First-principles data

With an optimally tuned hybrid (PBE-based), we obtain for Ruddlesden–Popper Ba3Zr2O7 a tuned fraction of short-range exact exchange of 23.8 % and a quadratic spread of the Wannier function used to tune the functional of 1.57 Å².

Calculations on Ba3SnS4 [R3m] with r²SCAN+rVV10 yield an E_f of -1.98 eV atom⁻¹.

Calculations on ScOBr [Pnma] with HSE yield a calculated bandgap of 4.60 eV.

Calculations on the (12-32) surface of PbSn2PoTe2 [P3m1] with r²SCAN+rVV10 yield a surface energy σ of 0.39 J/m2.

Calculations on Zn2NI [Pbca] with r²SCAN+rVV10 yield a net magnetization of 0.00 μ_B/atom.

With Boltzmann equation in r²SCAN, we obtain for RbB2PO6 [Pna2_1] (temperature: 300) an average lattice thermal conductivity at room temperature (r2SCAN) of 1.57 W/m-K, a r2SCAN BTE phonon thermal conductivity κ_ph in the direction of poorest heat conduction at room temperature of 0.30 W/m-K, a highest-to-lowest directional ratio of lattice thermal conductivity κ_l at room temperature obtained by solving the BTE with r2SCAN force constants of 10.07, an average phonon linewidth-to-frequency ratio at room temperature from the Boltzmann transport equation with r2SCAN of 4.76 % and a coherence fraction κ_C/(κ_P + κ_C) at room temperature from r2SCAN BTE calculations of 22.71 %.

With HSE, we obtain for RbLi2I2Br [Pnma] a calculated bandgap of 4.97 eV.

With rev-vdW-DF2, we obtain for BN [R-3m] a volume of 8.9 Å^3/atom. In the lab, BN (F-43m) shows a volume of 5.91 Å³/atom (diffraction).

With r²SCAN, we obtain for MnNiAl2 [P4/mmm] a volumetric mass density of 5.48 g/cm^3, an energy relative to competing phases of 9 meV per atom, an atomization energy per atom of 4.26 eV atom⁻¹ and a DOS at E_F of 0.46 per eV per atom.

With Boltzmann equation in r²SCAN+rVV10, we obtain for TlCu3In6GeSe13 [R3] (temperature: 300) a r²SCAN+rVV10 κ_l,avg at room temperature of 0.30 W/m-K, a r2SCAN BTE phonon thermal conductivity κ_ph in the direction of poorest heat conduction at room temperature of 0.29 W/m-K, a highest-to-lowest directional ratio of lattice thermal conductivity κ_l at room temperature obtained by solving the BTE with r2SCAN force constants of 1.09, an average phonon linewidth-to-frequency ratio at room temperature from the Boltzmann transport equation with r2SCAN of 5.60 % and a coherence fraction κ_C/(κ_P + κ_C) at room temperature from r2SCAN BTE calculations of 56.00 %.

With r²SCAN+rVV10, we obtain for ErOI [P4/nmm] a volume of 22.9 Å^3/atom.

With HSE, we obtain for BaGa(BO3)F2 [P63/m] a calculated bandgap of 7.27 eV.

Calculations on rock-salt MgSe with r²SCAN with independent particles and HSE06's gap, at long wavelengths yield a static birefringence Δn (IPA) of 0.000 and a static refractive index in the independent-particle approximation of 2.43. In the lab, it shows a refractive index of 2.44 (rock salt, at 589 nm).

Calculations on BeO [Ima2] (temperature: 300, grain: 20) with Boltzmann equation in PET-MAD, on a structure that the potential relaxed and DFT didn't yield a direction-averaged κ_L for 20 nm grains at room temperature from the phonon BTE with an MLIP of 11.55 W/m-K.

Calculations on CsRb2Ag2GaS4 [P2_1/c] (temperature: 300) with r²SCAN+rVV10 yield a lattice thermal conductivity along the c axis at room temperature (BTE, r2SCAN) of 0.21 W/m-K.

Calculations on Ag2PdO2 [Immm] (temperature: 300, bands: hse06, carriers: electrons, doping: 19) with AMSET without the carriers' screening of phonons (r²SCAN's bands fitted to HSE06's, with spin-orbit coupling) yield an AMSET electron drift mobility at room temperature of 32 cm²/(V s), an AMSET electron mobility along the second-best axis at room temperature of 31 cm²/(V s), a POP share of the total electron scattering rate at room temperature (pure crystal) of 97 %, an electron POP scattering rate at room temperature (undoped crystal) of 93.4 per ps, an electron mobility at n = 10¹⁹ cm⁻³ and 300 K (AMSET) of 28 cm²/(V s) and an electrical conductivity σ calculated with AMSET for 10¹⁹ cm⁻³ electron doping at room temperature of 44 S/cm.

With r²SCAN+U, we obtain for Ag2Mg2Fe(PO4)3 [C2/c] a maximum on-site magnetic moment of 4.06 Bohr magnetons, a J_s of 0.00 T and a lowest energy among non-FM spin configurations, referenced to FM of -9 meV per magnetic atom.

Calculations on VWMo [P3m1] with r²SCAN yield a volume of 14.9 Å^3/atom.

With r²SCAN, we obtain for ScTa3O6 [P6_3/mcm] an E_f of -2.92 eV atom⁻¹.

With PBEsol+U, for one domain at 0 K, we obtain for NaBa7Fe2Ti3Nb3O24 [R3m] a magnitude of d_33 along [001] of 14.6 pC/N.

Calculations on NaTeO3 [R3] with r²SCAN yield an E_f of -1.32 eV atom⁻¹.

With r²SCAN, we obtain for Al4SnSb2Se [I-42m] a volume of 28.2 Å^3/atom.

With r²SCAN+rVV10, we obtain for CsTaTe3 [P6_3/mmc] a compression modulus of 22 GPa.

Calculations on BaSn7S8 [Cm] with r²SCAN+rVV10 yield a compression modulus of 33 GPa.

Calculations on Zr2O3S [P4/nmm] with r²SCAN with independent particles and HSE06's gap, at 589 nm yield a birefringence Δn at 589 nm for a photon energy below the direct gap of 0.053 and a n at 589 nm (for ħω < direct E_g) of 2.79.

With r²SCAN+rVV10, we obtain for the (0001) surface of SnONH [R3m] (remark: may be polar) a surface energy σ of 0.77 J/m2.

Calculations on Mo3Sb5Te2 [I4/mmm] with HSE yield a calculated direct band gap of 1.35 eV.

With HSE, we obtain for YNb3O6 [R32] an E_f of -2.87 eV atom⁻¹.

With r²SCAN, we obtain for Y2Bi4O8Te [P4/mmm] a net magnetization of 0.00 μ_B/atom.

Calculations on LaInBiSb [C2/m] with r²SCAN+rVV10 yield a volumetric mass density of 7.99 g/cm^3, an energy relative to competing phases of 10 meV per atom, an atomization energy per atom of 3.83 eV atom⁻¹ and a DOS at E_F of 0.28 per eV per atom.

With evGW0, we obtain for ScSbSe3 [R3m] a calculated bandgap of 1.39 eV.

With GGA-PBEsol, we obtain for the (10-13) surface of BaAg4Cd [P6/mmm] a surface energy σ of 0.69 J/m2.